Simulation summary

When langasite-type Ge₂La₃O₁₄SbZn₃ is calculated with HSE06, the calculated VBM–CBM gap is 4.77 eV.

We ran HSE06 on InGaTeSe (space group P63mc) and found that its calculated VBM–CBM gap is 1.15 eV.

We ran PBEsol on N₁₇O₄Zr₁₈ (space group C2/m, no. 12) and found that its calculated VBM–CBM gap is 0.00 eV.

We ran HSE06 on CsNbO₆Te (space group Imma, no. 74) and found that its calculated VBM–CBM gap is 4.17 eV.

When CsMg6(BF4)F12 (space group C2/m) is calculated with r2SCAN, the calculated VBM–CBM gap is 7.42 eV.

When AlAuB₄Cd₄F₂₈ (space group P-1, no. 2) is calculated with HSE06, the calculated VBM–CBM gap is 3.62 eV.

We ran HSE06 on Cs5As3O10 (space group P41212) and found that its calculated VBM–CBM gap is 5.38 eV.

When BNiV (space group Cmcm, no. 63) is calculated with r2SCAN, the calculated VBM–CBM gap is 0.00 eV.

We ran r2SCAN+U on CuNiO₂ (space group C2/m, no. 12) and found that its calculated VBM–CBM gap is 1.53 eV. In experiments on CuNiO2 (phase not stated), the band gap is 2.4 eV (sol-gel film, grain size 115 nm).

We ran r2SCAN+rVV10 on AlCuHgTe₃ (space group C222₁, no. 20) and found that its calculated VBM–CBM gap is 0.78 eV.

When Sr2FeTiO6 (space group Fm-3m) is calculated with HSE06, the calculated VBM–CBM gap is 0.00 eV.

When GeS₃Si (space group P2₁/c, no. 14) is calculated with HSE06, the calculated VBM–CBM gap is 2.89 eV.

When X2-Dy₂O₅Si is calculated with HSE06 (remark: 4f levels left out), the calculated VBM–CBM gap is 5.89 eV.

When hexagonal H₃NdO₃ is calculated with HSE06 (remark: 4f levels left out), the calculated VBM–CBM gap is 5.43 eV.

We ran HSE06 on AsCaO₂₀Si₃Y₇ (space group P1, no. 1) and found that its calculated VBM–CBM gap is 5.94 eV.

When NbO₃₆Ta₁₂Y₃ (space group P1, no. 1) (nonmagnetic calculation) is calculated with r2SCANh, the calculated VBM–CBM gap is 1.52 eV.

When BY (space group R-3m, no. 166) is calculated with r2SCAN+D4, the calculated VBM–CBM gap is 0.00 eV.

When Y2Zr5O13 (space group P-1) is calculated with HSE06, the calculated VBM–CBM gap is 5.57 eV.

When Cr₂HfO₈ (space group P-3m1, no. 164) is calculated with DD-r2SCANH with spin-orbit coupling, the calculated VBM–CBM gap is 4.17 eV.

When C-type Lu₂O₇Si₂ is calculated with r2SCAN, the calculated VBM–CBM gap is 5.28 eV. When it is measured, the optical gap is 7.15 eV (10 K, exciton peak in synchrotron VUV luminescence excitation).

When AlCa₂FeO₅ (space group Pmc2₁, no. 26) is calculated with r2SCAN+U, the calculated VBM–CBM gap is 2.37 eV.

When MgFe2O4 (space group P2/c) is calculated with HSE06, the calculated VBM–CBM gap is 3.04 eV.

We ran r2SCAN on Au₅B₂Pt₁₀ (space group P31m, no. 157) and found that its calculated VBM–CBM gap is 0.00 eV.

We ran r2SCAN on La₂NRu₂Sc₆Sn₄Sr₂ (space group P4/mmm, no. 123) and found that its calculated VBM–CBM gap is 0.00 eV.

When BiF5 (space group I4/m) is calculated with HSE06, the calculated VBM–CBM gap is 4.08 eV.

We ran r2SCAN on Mg₂N₉Zr₆ (space group Cmcm, no. 63) and found that its calculated VBM–CBM gap is 0.00 eV.

We ran r2SCAN on Ba5Sc2Nb14O23F2 (space group I4/mmm) and found that its calculated VBM–CBM gap is 0.00 eV.

When B₆HfMgO₁₈Sr₆ (space group R-3, no. 148) is calculated with HSE06, the calculated VBM–CBM gap is 6.80 eV.

We ran r2SCAN on Ag₁₂Au₁₈Cu₃PdPt₂ (space group P-3m1, no. 164) and found that its calculated VBM–CBM gap is 0.00 eV.

When rhombohedral perovskite GeI₃Rb is calculated with G0W0 with spin-orbit coupling, the calculated VBM–CBM gap is 1.16 eV.

When Cs₃I₉Y₂ (space group C2/c, no. 15) is calculated with r2SCAN, the calculated VBM–CBM gap is 3.12 eV.

When Li₂Ca₅(CO₃)₆·2H₂O (space group P2₁/c, no. 14) is calculated with HSE06+D3, the calculated VBM–CBM gap is 6.55 eV.